Simulation summary

We ran r²SCAN on trigonal HfNZr in P3m1, trigonal and found that its V/N is 16.0 Å^3/atom.

We ran HLE17 on 1T-CrSe$_2$ and found that its calculated band-gap energy is 0.00 eV. In experiments on CrSe2 (1H (trigonal prismatic) monolayer, P63/mmc), the band gap is 0.75 eV (monolayer, film, nanostructure, scanning tunneling spectroscopy).

When monoclinic GeKMg$_3$P$_4$Rb in P2, monoclinic ([001] axis strained uniaxially by +2.4%) is calculated with PET-MAD-S 1.6+D3(BJ) (machine-learned potential), the E$_{strain}$ is 1.414 meV/atom and the uniaxial stress (+ tensile, − compressive) is 0.748 GPa.

We ran PET-OMat-S (machine-learned potential) on tetragonal Ga$_2$HgSe$_4$ in P-42m, tetragonal and found that its heat of formation is -0.48 eV/atom.

We ran PBEsol on trigonal GaIn$_2$N$_3$ in P-3m1, trigonal (-2% (0001) biaxial strain) and found that its strain along the (0001) plane normal is 1.018 %.

We ran r2SCAN+SOC on tetragonal CaGaSiZn$_2$ in I-4m2, tetragonal and found that its V/N is 18.2 Å^3/atom.

When trigonal K$_3$NbO$_9$Ta$_2$ in P-3m1, trigonal is calculated with r²SCAN, the electron effective mass is 0.43 mₑ.

When trigonal Cu$_3$RbSSe in P3m1, trigonal (constrained to the CsCu$_3$SSe lattice) is calculated with HSE03, the calculated band-gap energy is 2.63 eV.

We ran HSE06 on tetragonal Sn$_2$ZnZr in P4/mmm, tetragonal (1.5 GPa) (remark: without LO-TO splitting) and found that its highest optical phonon frequency at Γ is 191 cm⁻¹.

When rhombohedral HfO$_3$Sr in R-3c, rhombohedral is calculated with HSE06, the calculated minimum vertical band gap is 5.819 eV. Experimentally, HfO3Sr (Pnma) has a band gap of 6.1 eV (film, spectroscopic ellipsometry).

When In4NP2As in P3m1 (on the lattice of In4NP2Sb) is calculated with PBEsol, the lowest optical-branch frequency at the BZ center (negative for an imaginary mode) is 39.90 cm⁻¹.

We ran r²SCAN on KTlS3 in Cmc21 and found that its V/N is 27.0 Å^3/atom.